When CuInTe$_2$ (P-4m2, #115) is calculated with PBE+D3(BJ), the computed E$_g$ is 0.00 eV. When CuInTe2 (I-42d) is measured, the band gap is 1.0 eV. When CoNi$_2$Si$_6$ (Immm, #71) (at 5 GPa) is calculated with LDA, the mean density of states in a window of roughly ±0.2 eV centred on E$_F$ is 0.138 states/eV per atom. When SbScSeTe$_2$ (R3m, #160) is calculated with PBE+D3(BJ), the V/N is 27.7 Å³ per atom. We ran PBEsol on wurtzite InN (P63mc) (+0.5% biaxial strain in the (11-20) plane) and found that its out-of-plane strain ε$_⊥$ for the (11-20) orientation is -0.456 %. We ran HSE06 on cubic FeLaO$_3$ (Pm-3m, #221) and found that its magnetic moment is 1.00 μB/atom. Measurements on FeLaO3 (orthorhombic perovskite, Pnma) find a saturation moment per atom of 0.0088 μB (single crystal, in a saturating field, weak ferromagnetic moment of canted antiferromagnet). We ran PBE+D3(BJ) on S$_5$Se$_3$W$_4$ (Pm, #6) (under biaxial strain of +2% in the (001) plane) and found that its V/N is 18.9 Å³ per atom. We ran PBEsol on HfSi$_4$WZr$_2$ (Pm, #6) (uniaxial [010] strain of -1%) and found that its cell parameter a is 5.150 Å, its b-axis length is 3.729 Å, its length of lattice vector c is 6.724 Å, its mass per unit volume is 8.452 g/cm³, its average nearest-neighbor distance is 2.535 Å and its minimum first-shell distance around Hf is 2.684 Å. We ran GFN1-xTB (tight binding) on AlGa$_2$InP$_4$ (P3m1, #156) (P3m1 chemical order, 20% hetero-pairs) and found that its configurational energy relative to the ordered P3m1 structure containing 40% unlike pairs is -20.34 meV atom⁻¹. We ran GFN1-xTB (tight binding) on AlGa$_2$In$_2$P$_5$ (C2, #5) (C2 atomic arrangement) and found that its G$_{VRH}$ is 32.66 GPa, its E$_{VRH}$ is 85.10 GPa, its max. Γ phonon freq. (computed cell) is 394.1 cm-1, its energy relative to the ordered Imm2 structure is -12.84 meV atom⁻¹, its Voigt-Reuss-Hill Poisson ratio ν$_{VRH}$ is 0.303 and its empirically estimated Vickers hardness is 4.932 GPa. We ran SevenNet-0 (machine-learned potential) on HfO$_4$Zr (Pc, #7) (uniaxial [001] strain of -2.4%) and found that its V/N is 11.4 Å³ per atom. When CaCl2-type O$_2$V (Pnnm, #58) is calculated with HSEsol, the largest local magnetic moment (spin contribution) is 1.027 Bohr magnetons. When WMoS4 (P-6m2) (+1% biaxial strain in the (0001) plane) is calculated with LDA, the total energy per atom referenced to zero strain is 2.975 meV atom⁻¹ and the average in-plane stress (σ$_{xx}$ + σ$_{yy}$)/2 (tensile > 0) is 2.992 GPa. When Cu$_2$NbS$_6$Ta (Pmc2$_1$, #26) (+1.6% [010] uniaxial strain, lateral dimensions fixed) is calculated with PET-OMAD-S (machine-learned potential), the total energy per atom referenced to zero strain is 1.007 meV atom⁻¹ and the uniaxial tensile stress (negative in compression) is 1.019 GPa. We ran Stillinger-Weber (force field) on SSe$_2$TeZn$_4$ (Pm, #6) and found that its G$_{VRH}$ is 34.33 GPa and its E$_{VRH}$ is 90.10 GPa. When GeSi (Cm, #8) is calculated with PBE, the cell parameter a is 20.57 Å, the b-axis length is 3.965 Å, the length of lattice vector c is 6.856 Å, the mass per unit volume is 3.805 g/cm³, the average nearest-neighbor distance is 2.406 Å and the lattice angle β of the conventional cell is 109.4 degrees. When cubic Mg$_2$Sn (at 6 GPa) is calculated with r2SCAN0, the computed E$_g$ is 1.18 eV. Experiment gives Mg2Sn (Fm-3m) at ambient pressure a band gap of 0.22 eV (300 K, indirect). When MnTe (P6$_3$/mmc, #194) (under biaxial strain of -1% in the (0001) plane) is calculated with PBEsol, the V/N is 20.9 Å³ per atom. Measurements on unstrained MnTe (Fm-3m) find a volume of 26.73 Å³/atom (diffraction). When Al$_{10}$MoNi (P312, #149) (under biaxial strain of -1% in the (0001) plane) is calculated with rSCAN, the computed E$_g$ is 0.00 eV. We ran PBEsol on orthorhombic ZnSiN2 (Pna21) and found that its mass per unit volume is 4.905 g/cm³, its average nearest-neighbor distance is 1.815 Å, its cell parameter a is 5.240 Å, its b-axis length is 6.241 Å, its length of lattice vector c is 5.029 Å and its ⟨d⟩ from the Si site to its 4 NNs is 1.751 Å. When it is measured, a = 5.246, b = 6.28, c = 5.022 Å (powder XRD, on the paper's own axes). When B$_2$NP (P3m1, #156) is calculated with PBEsol, the V/N is 8.7 Å³ per atom. We ran optB88-vdW on MoTa$_2$W$_3$ (Cmm2, #35) and found that its formation enthalpy is -0.04 eV per atom. We ran SevenNet-l3i5 (machine-learned potential) on MoNi (P4/mmm, #123) and found that its V/N is 13.2 Å³ per atom. We ran HSEsol on Al$_3$As$_5$GaIn (R3m, #160) (under biaxial strain of -0.75% in the (0001) plane) and found that its computed E$_g$ is 1.07 eV. We ran PBE on CoH$_5$LiSc (P4/nmm, #129) (under biaxial strain of -3% in the (001) plane) and found that its cell parameter a is 4.376 Å, its length of lattice vector c is 6.670 Å, its mass per unit volume is 3.013 g/cm³, its average nearest-neighbor distance is 1.710 Å, its minimum first-shell distance around Co is 1.545 Å and its distance from cobalt to the furthest atom in its first coordination sphere is 1.581 Å. When C$_3$Si$_2$Sn (Cmc2$_1$, #36) is calculated with PBE0@PBE, the computed lowest direct bandgap is 4.055 eV. When a sheet of Ge4Te3S (+2.4% biaxial strain in its plane) is calculated with PBE+rVV10L, the total energy per atom referenced to zero strain is 7.744 meV atom⁻¹ and the mean in-plane 2D stress (positive = tensile) is 1.095 N/m. When GeSc2Te4 (I-4m2) is calculated with PET-MAD-S 1.6 (machine-learned potential), the V/N is 29.5 Å³ per atom. When N$_4$Sn$_3$ (I-43d, #220) is calculated with LDA, the G$_{VRH}$ is 56.75 GPa, the E$_{VRH}$ is 144.7 GPa, the second-order elastic constant C$_{11}$ is 142.3 GPa, the second-order elastic constant C$_{12}$ is 89.90 GPa and the second-order elastic constant C$_{44}$ is 94.56 GPa. Experiment gives N4Sn3 (γ, spinel, Fd-3m) a shear modulus of 64 GPa (nanoindentation). When Heusler Co$_2$FeSn (Fm-3m, #225) is calculated with PET-OMat-S (machine-learned potential), the polycrystalline P-wave velocity is 4.882 km s⁻¹, the S-wave velocity of the polycrystalline material is 2.244 km s⁻¹ and the elastic-constant Debye temperature T$_D$ is 316.7 K. When rock-salt InSe is calculated with PBE+D3(BJ), the mass per unit volume is 6.472 g/cm³, the average nearest-neighbor distance is 2.919 Å, the cell parameter a is 5.837 Å and the shortest In nearest-neighbor distance is 2.919 Å. Experimentally, InSe (phase not stated) has a density of 5.55 g/cm³. When HNaO$_4$Te (P2$_1$/c, #14) is calculated with PBEsol, the computed lowest direct bandgap is 2.422 eV. We ran PET-OMat-S (machine-learned potential) on Si8C7Ge (Pm) (+2.25% uniaxial strain along [001]) and found that its total energy per atom referenced to zero strain is 5.588 meV atom⁻¹ and its uniaxial tensile stress (negative in compression) is 6.782 GPa.